Calculated properties

At the PBEsol+SOC level, LaCoNiAs2 (I-4m2) (-1% uniaxial strain along [001]) shows a mean density of states in a window of roughly ±0.2 eV centred on EF of 0.865 states/eV per atom, a maximum local spin moment of 0.440 Bohr magnetons and a maximum on-site orbital magnetic moment (absolute value) of 0.058 Bohr magnetons.
At the r²SCAN+D3(BJ) level, O₁₈Se₅Te₃ (#146) shows an average volume per atom of 13 A^3/atom.
According to DFT-r2SCAN, GaAlAsSb (P3m1) (-3.6% biaxial strain in the (0001) plane) has an E_strained − E_unstrained of 34.24 meV/atom and a mean in-plane stress (negative in compression) of -6.210 GPa.
At the PET-MAD-S 1.6+D3(BJ) (machine-learned potential) level, F₂O₃Te₂ (#2) (under biaxial strain of +2% in the (001) plane, other dimensions fixed) (remark: without LO-TO splitting) shows a maximum zone-center phonon frequency (no LO-TO splitting) of 735 1/cm.
According to DFT (LDA), GaAl3As2Sb2 (P3m1) (+3.38% shear strain between [0001] and [11-20]) (remark: doubtful: the gap is so narrow that the bands may be crossed or inverted) has a calculated band gap Eg of 0.0 eV.
According to DFT-PBEsol, ZrNbVN3 (P6322) has a polycrystalline transverse sound velocity of 4.725 km s⁻¹ and a Debye temperature from elastic constants of 715.4 K.
According to TASK, AgNaS₄Y₂ (#6) (remark: doubtful) has an electron effective mass of 0.85 m_e.
According to DFT-PBEsol, CdSe₄TeZn₄ (#160) (under biaxial strain of +1.6% in the (112̄0) plane, other dimensions fixed) (remark: without LO-TO splitting) has a maximum zone-center phonon frequency (no LO-TO splitting) of 220 1/cm.
At the DFT-HSE06 level, BaCdSb₂Sr (#36) shows an average volume per atom of 36 A^3/atom.
According to HISS, Bi₂GeIn₄S (#121) has an average volume per atom of 32 A^3/atom.
At the HSE12 level, BaNi₂P₂ (#139) ((001) biaxial strain, ε = +1.2%) (remark: without LO-TO splitting) shows a maximum zone-center phonon frequency (no LO-TO splitting) of 338 1/cm.
According to DFT-PBEsol, Al₃As₂GaPSb (#6) ((001) biaxial strain, ε = +0.5%) (remark: without LO-TO splitting) has a maximum zone-center phonon frequency (no LO-TO splitting) of 402 1/cm.
According to PET-MAD-S 1.6+D3(BJ) (machine-learned potential), Ba₂FHI₂ (#115) has an average volume per atom of 28 A^3/atom.
According to rev-vdW-DF2, Au₂GaZr (#225) (using the ZrCu₂Ga cell parameters) (remark: doubtful) has a mean carrier speed at the Fermi energy of 7.605 10⁵ m/s.
According to SevenNet-l3i5 (machine-learned potential), Mg₃OSSe (#9) has a highest Γ-point phonon frequency of the simulation cell of 470.0 1/cm and a formation energy referenced to the Cc phases of Mg₃S₂Se and Mg₃O₂Se of 40.28 meV/atom.
According to DFT-PBEsol, LuNaPo₂ (#166) (uniaxially strained by +2.4% along [112̄0], zero transverse strain) (remark: doubtful) has an ε(0) of 19.
According to DFT-r2SCAN, C₂NbTiW₂ (#6) has a ρ(300 K) of 22 μΩ cm.
At the r²SCAN+rVV10 level, S₂Te₂WZr (#156) shows an enthalpy of formation of -0.8 eV/atom.
At the PET-OMat-S (machine-learned potential) level, Al₆Hf₂Ti₃Zr (#12) shows a K0 of 106 GPa.
At the DFT-r2SCAN level, chalcostibite copper antimony disulfide ([001] axis strained uniaxially by -1%) shows an average volume per atom of 21 A^3/atom. Experiment gives unstrained CuSbS2 (Pnma) a volume of 20.70 Å³/atom (diffraction).
According to DFT-r2SCAN, PbSSeSr (#123) has an average volume per atom of 29 A^3/atom.
According to rVV10, AsCaMn (#129) (using the BaMnAs cell parameters) has a net spin moment of 0.7 Bohr magnetons per atom.
At the DFT-r2SCAN level, GeSi₄Sn₃ (#25) (under biaxial strain of +1.6% in the (010) plane, other dimensions fixed) shows a calculated band gap Eg of 0.0 eV.
According to vdW-DF-cx, RuY₂Zn (#123) (remark: doubtful) has a mean carrier speed at the Fermi energy of 4.682 10⁵ m/s.